Computed values

Formula; Space group; System; Functional; Remark; Volume [Å³ per atom]; expt.
pilsenite (Bi4Te3); -; -; DFT (PBEsol); -; 33.7; volume = 34.22 Å³/atom (diffraction)
Ti3CN2; P-3m1; -; DFT (PBE); -; 9.8; -
Ba3SrSn4O12; Pmm2; +2.4% uniaxial strain parallel to [100]; MACE-MPA-0 (machine-learned potential); -; 14.6; -
In2GaAlSe6; R3; -; DFT (r2SCAN); -; 23.4; -
MgSn3O4; Cm; P = 5 GPa; MACE-MPA-0 (machine-learned potential); -; 16.0; -
AlBP2; Amm2; -; DFT-LDA; -; 18.5; -
zinc-blende SiGe; -; (001)-plane biaxial strain: +1%; DFT-LDA; -; 21.0; -
BaPbPI; Pmm2; -; PBE+D3(BJ); -; 46.5; -
fcc Al; -; P = 16 GPa; AM05; -; 14.0; Al (Fm-3m) at ambient pressure: volume = 16.41 Å³/atom (diffraction)
MnFePtPd; Pmmm; -; DFT (PBE); not the ground state; 14.6; -
FeTi2Te3Se; Cm; -; DFT (PBEsol); -; 20.8; -
V2O2Te; I41md; at 10 GPa; DFT (PBEsol); -; 12.8; -
HfZr2O6; P-3m1; -; DFT (PBEsol); -; 10.7; -
SiO2; I4/mmm; -; DFT (PBEsol); -; 17.7; SiO2 (P3221): volume = 12.54 Å³/atom (diffraction)
Zn4TeO7; F-43m; -; DFT-LDA; -; 12.8; -
wurtzite SnC; -; (0001)-plane biaxial strain: -0.75%; optB88-vdW; -; 16.8; -
TaWMo2As4; P-6m2; -; WC; -; 20.3; -
CsCl-type MnPd; -; (001)-plane biaxial strain: +0.5%; DFT (PBEsol); -; 14.0; unstrained MnPd (Pm-3m): volume = 15.63 Å³/atom (diffraction)
Au2CuSn3; P-3m1; -; DFT (PBEsol); -; 21.1; -
rock-salt BaS; Fm-3m; -; DFT (r2SCAN); -; 33.1; volume = 32.58 Å³/atom (diffraction)
In2GaAlN4; Pm; (010)-plane biaxial strain: +1%; GFN1-xTB (tight binding); -; 14.9; -
Li2SrSnS4; I-42m; -; PET-OMat-S (machine-learned potential); -; 22.8; volume = 21.94 Å³/atom (296 K, diffraction)
HfTa3Si4; Pmm2; -; DFT-LDA; -; 15.8; -
ZrWN2; P4/mmm; P = 3 GPa; DFT (PBE); -; 11.0; -
ZnSiO3; Ibam; -; DFT (PBEsol); -; 14.1; ZnSiO3 (C2/c): volume = 11.05 Å³/atom (diffraction)
In3Ga5Te3Se5; P3m1; -; PBE+D3(BJ); -; 28.2; -
rock-salt InN; Fm-3m; -; SevenNet-0 (machine-learned potential); -; 13.1; InN (P63mc): volume = 15.39 Å³/atom (diffraction)
PbGa; I-4m2; -; DFT (PBE); -; 26.4; -
ThTc2Si2; I4/mmm; -; r2SCAN+SOC; -; 17.8; -
Cd2SnGeAs4; Aem2; -; DFT (PBEsol); -; 26.7; -
TaWCN; Pmm2; -1.5% uniaxial strain along [001]; PET-OMat-S (machine-learned potential); -; 10.7; -
CsCl-type TiAl; -; -; DFT (PBE); -; 16.2; -